First-principles data

Crystal, Space group, Case, Method, Remark, Result, experiment
EuY2Se4, Pnma, -, PBE+U, -, largest single-site spin moment (m_max) 6.740 Bohr magnetons, -
sigma-nickel diphosphate, -, -, PBE+U, -, largest single-site spin moment (m_max) 1.820 Bohr magnetons, -
CuFePt2F12, P-1, -1.5% uniaxial strain along [100], AM05, -, largest single-site spin moment (m_max) 3.902 Bohr magnetons, -
CsF₇RbV, Pmmn, -, PBE+U, -, largest single-site spin moment (m_max) 0.000 Bohr magnetons, -
monostrontium ruthenate (SrRuO₃), Imma, -, PBE, doubtful, largest single-site spin moment (m_max) 1.360 Bohr magnetons, "SrRuO3 (Pnma): ordered moment = 1.4 μB (for Ru, neutron powder diffraction)"
Ca2TiMnO6, P4/mmm, at 12 GPa, LDA, not the ground state, largest single-site spin moment (m_max) 2.428 Bohr magnetons, -
AsLiMn, P4/nmm, -, PBE, -, largest single-site spin moment (m_max) 3.922 Bohr magnetons, "ordered moment = 3.72 μB (tetragonal, antiferromagnetic, for Mn, 1.6 K, neutron powder diffraction)"
Mn₂NiO₆Sn, R3, -1.5% equibiaxial strain in (0001), PBE, -, largest single-site spin moment (m_max) 3.810 Bohr magnetons; strain energy E_s 4.512 meV per atom; mean biaxial stress (tension positive) -4.181 GPa, -
CoNiO₄Si, P2₁/c, -, r2SCAN, -, largest single-site spin moment (m_max) 2.710 Bohr magnetons, -
CsMnSn3O8, Pc, -, r2SCAN, -, largest single-site spin moment (m_max) 3.790 Bohr magnetons, -
Sr2TiMnO6, P4/mmm, +1.6% biaxial strain in the (001) plane, PBEsol, not the ground state, largest single-site spin moment (m_max) 2.602 Bohr magnetons; strain energy E_s 6.248 meV per atom; mean biaxial stress (tension positive) 5.513 GPa, -
CsNdO₂, I4₁/amd, -, PBE, -, largest single-site spin moment (m_max) 2.877 Bohr magnetons, -
C₄Ni₃Zr, P6₃/m, -, PBE, -, largest single-site spin moment (m_max) 0.000 Bohr magnetons, -
LaGd3S6, P3m1, -, HSEsol, -, largest single-site spin moment (m_max) 6.981 Bohr magnetons, -
chromium trichloride (CrCl₃), -, "two-dimensional crystal, +2% in-plane biaxial strain", LDA, -, largest single-site spin moment (m_max) 2.662 Bohr magnetons; strain energy E_s 3.766 meV per atom; average in-plane stress (tensile positive) 0.998 N/m, -
CdNiCl4, C2/m, +2.4% uniaxial strain along [010], LDA+U, -, largest single-site spin moment (m_max) 1.680 Bohr magnetons, -
CuMnO₂, C2/m, -, PBEsol, not the ground state, largest single-site spin moment (m_max) 3.631 Bohr magnetons, "ordered moment = 3.03 μB (for Mn, roughly, at 4 K, by neutron diffraction, on a powder)"
Co₂F₈La, I4̄2m, -, PBE+U, -, largest single-site spin moment (m_max) 3.080 Bohr magnetons, -
Cr₂O₁₀SbSr₅, I4/mmm, -, r2SCAN, -, largest single-site spin moment (m_max) 2.380 Bohr magnetons, -
CaMnTe₂, C2/m, "-2.25% strain along [010], no Poisson relaxation", PBE, -, largest single-site spin moment (m_max) 4.237 Bohr magnetons; strain energy E_s 3.693 meV per atom; uniaxial stress (tension positive) -1.824 GPa, -
Mn3Co3Sn2, P-4m2, -, PBEsol, -, largest single-site spin moment (m_max) 2.984 Bohr magnetons, -
Co₂La₂O₃Se₂, I4/mmm, FM state, HSE06, -, largest single-site spin moment (m_max) 2.599 Bohr magnetons, "Co2La2O3Se2 (I4/mmm): ordered moment = 3.29 μB (for Co, neutron powder diffraction)"
CuMg₄Ni, P6₂22, -, PBE, -, largest single-site spin moment (m_max) 0.000 Bohr magnetons, -
CdNi2Zn7O10, P3m1, -, PBE+U, -, largest single-site spin moment (m_max) 1.720 Bohr magnetons, -
LiNiGe3O8, Pc, -, PBE+U, -, largest single-site spin moment (m_max) 2.120 Bohr magnetons, -
CaO₆SrV₂, Cmcm, -, PBE+U, -, largest single-site spin moment (m_max) 0.950 Bohr magnetons, -
BaCr₂Mo₂O₁₁, R3̄m, -, PBE+U, -, largest single-site spin moment (m_max) 1.840 Bohr magnetons, -
FeF2, P42/mnm, -, PBE+U, -, largest single-site spin moment (m_max) 3.642 Bohr magnetons, "ordered moment = 4.05 μB (rutile, powder, for Fe, neutron diffraction)"
Ag2CrNiO4, C2/c, -, PBE+U, -, largest single-site spin moment (m_max) 2.900 Bohr magnetons, -
F₈FeLi₂Na₃, R3̄m, -, PBE+U, -, largest single-site spin moment (m_max) 4.420 Bohr magnetons, -
C₄Eu₂Li₃Nb, C2/c, -, PBE+U, -, largest single-site spin moment (m_max) 6.690 Bohr magnetons, -
GaMo₄S₄Se₄, Cm, -, PBE, -, largest single-site spin moment (m_max) 0.253 Bohr magnetons, -